PBE+D3 gives SnSSe (space group P2/m) (+2% uniaxial strain along [001]) a calculated minimum direct band gap of 0.963 eV.

MACE-MPA-0 (machine-learned potential) predicts that monoclinic SrCuOS (space group No. 6) (uniaxial [100] strain of -2%) has a V/N of 17.9 Å³/atom.

DFT (LDA) gives WC-type niobium nitride (uniaxial [0001] strain of +0.5%) (remark: without LO-TO splitting) a highest Γ-point phonon frequency of 552 cm^-1.

MACE-MPA-0 (machine-learned potential) predicts that trigonal FePtSe2 (space group No. 164) has an elastic tensor component C11 of 76.48 GPa, an elastic tensor component C12 of 62.58 GPa, an elastic tensor component C13 of 26.71 GPa, an elastic tensor component C33 of 110.6 GPa and an elastic tensor component C44 of -17.44 GPa.

PBE+D3(BJ) predicts that trigonal CdGa2SnO6 (space group No. 164) (-1% equibiaxial strain in (0001)) has a unit cell dimension a of 3.220 angstrom, a lattice constant c of 13.88 angstrom, a density of 6.214 g/cm^3, an average nearest-neighbor distance ⟨d_NN⟩ of 1.970 angstrom, a min. Cd–1NN distance of 2.279 angstrom and a distance from Cd to its farthest first-shell neighbor of 2.279 angstrom.

DFT (LDA) predicts that Cd5Hg3Te8 (space group Pm) (+3% biaxial strain in the (010) plane) (remark: doubtful) has an energy relative to the unstrained structure of 11.77 meV per atom.

DFT-PBE gives orthorhombic Zr2NTe (space group No. 25) (-1.5% equibiaxial strain in (100)) a unit cell dimension a of 3.301 angstrom, a lattice parameter b of 3.382 angstrom, a lattice constant c of 6.457 angstrom, a density of 7.464 g/cm^3, an average nearest-neighbor distance ⟨d_NN⟩ of 2.523 angstrom and a min. Zr–1NN distance of 2.374 angstrom.

DFT (LDA) gives orthorhombic Sn2BiTaO6 (space group No. 25) a CBM effective mass of 0.60 m0.

optB88-vdW gives hexagonal Ru5Rh (space group No. 187) a density of electronic states g(E) within roughly 0.2 eV on either side of the Fermi level of 0.890 states/eV per atom.

DFT (LDA) gives β-brass (ZnCu) (space group No. 221) a density of electronic states g(E) within roughly 0.2 eV on either side of the Fermi level of 0.237 states/eV per atom and a Fermi velocity averaged over the Fermi surface of 13.12 10⁵ m/s.

TPSS predicts that La2O2Te (space group I4/mmm) (-1% biaxial strain in the (001) plane) has a calculated bandgap of 2.10 eV.

DFT-PBEsol predicts that orthorhombic Sn2GePb5 (space group No. 25) has a V/N of 36.7 Å³/atom.

Measurements on Ni0.5Pt0.5 (alloy, Fm-3m) find an ordered moment of 0.28 μB (for Ni, magnetic diffuse neutron scattering). DFT-PBEsol predicts that L10 NiPt (space group P4/mmm) has a density of electronic states g(E) within roughly 0.2 eV on either side of the Fermi level of 1.531 states/eV per atom, a Fermi velocity averaged over the Fermi surface of 3.215 10⁵ m/s, a spin polarisation of the electronic states near the Fermi level of -40.91 % and a highest spin magnetic moment among all atomic sites of 0.644 Bohr magnetons.

PBE+D3(BJ) predicts that MoVS4 (space group P-6m2) (+3% biaxial strain in the (0001) plane) has a V/N of 17.7 Å³/atom.

DFT-PBEsol predicts that HfVTi2O8 (space group Cmmm) has a density of 5.827 g/cm^3, an average nearest-neighbor distance ⟨d_NN⟩ of 1.947 angstrom, a unit cell dimension a of 6.555 angstrom, a lattice parameter b of 6.577 angstrom, a lattice constant c of 5.991 angstrom and an average V-site bond length (6 nearest neighbors) of 1.932 angstrom.

MACE-MPA-0+D3(BJ) (machine-learned potential) predicts that tetragonal NaBiZr2O6 (space group No. 123) (remark: without LO-TO splitting) has a highest Γ-point phonon frequency of 791 cm^-1.